Simulation summary

monoclinic Hg$_2$Ge$_2$PAs$_3$ in C2 was studied in rSCAN, where its calculated band gap equals 0.00 eV. brannerite-type zinc metavanadate ((010) plane strained biaxially by -3%) was studied in r2SCAN, where its calculated band gap equals 2.30 eV. Experiment gives unstrained ZnV2O6 (C2/m) a band gap of 2.09 eV (powder, diffuse reflectance). Within LDA, trigonal BiInAu$_3$ in P3m1 is found to have a calculated band gap of 0.00 eV. Cu2CdGeSe3Te in Cm was studied in PBEsol, where its calculated band gap equals 0.00 eV. Within PBEsol+D3(BJ), monoclinic Cd$_3$PCl$_3$ in Pm (in the unit cell of Cd$_3$AsCl$_3$) is found to have a calculated band gap of 1.25 eV. When unstrained Cd3PCl3 (phase not stated) is measured, the optical gap is 2.7 eV (UV-visible absorption). rhombohedral Sb$_2$Sc$_2$Se$_3$Te$_3$ in R3m ((0001) plane strained biaxially by -0.5%) was studied in HSE06+D3, where its calculated band gap equals 0.84 eV. Within AM05, cubic MnMo$_2$Al in F$\bar{4}$3m (remark: not the ground state) is found to have a calculated band gap of 0.00 eV. tetragonal YInTe$_2$ in P4/mmm was studied in OFR2, where its calculated band gap equals 0.00 eV.